orthorhombic strontium manganese oxide Sr₂Mn₂O₅ (space group Cmmm, No. 65) by HSE06 hybrid DFT → calculated smallest direct gap 2.16 eV
orthorhombic cesium plutonium niobium oxide CsPuNbO₆ (space group Imma, No. 74) by HSE06 hybrid DFT → calculated smallest direct gap 2.11 eV
monoclinic potassium lead mercury chloride KPbHgCl₅ (space group C2/c, No. 15) by r²SCAN+rVV10 → calculated smallest direct gap 2.88 eV, calculated band gap in the presence of spin-orbit coupling 2.72 eV
tetragonal Sr₂Mn₂OSe₂F₂ (space group I4/mmm, No. 139) by HSE06 hybrid DFT → calculated smallest direct gap 3.11 eV
triclinic AgS₃Br (space group P1̄, No. 2) by r²SCAN+rVV10 → calculated smallest direct gap 2.08 eV
K7TaAs4 (space group Pmn21) by r²SCAN+rVV10 → calculated smallest direct gap 1.63 eV, calculated band gap in the presence of spin-orbit coupling 1.62 eV [measured: band gap = 1.8 eV]
MgV2(PO4)2(OH)2 (space group P-1) by HSE06 hybrid DFT → calculated smallest direct gap 3.29 eV
Cs2BaThS4 (space group P2/m) by HSE06 hybrid DFT → calculated smallest direct gap 3.03 eV, calculated band gap in the presence of spin-orbit coupling 2.99 eV, calculated smallest same-k valence-to-conduction gap with SOC 2.99 eV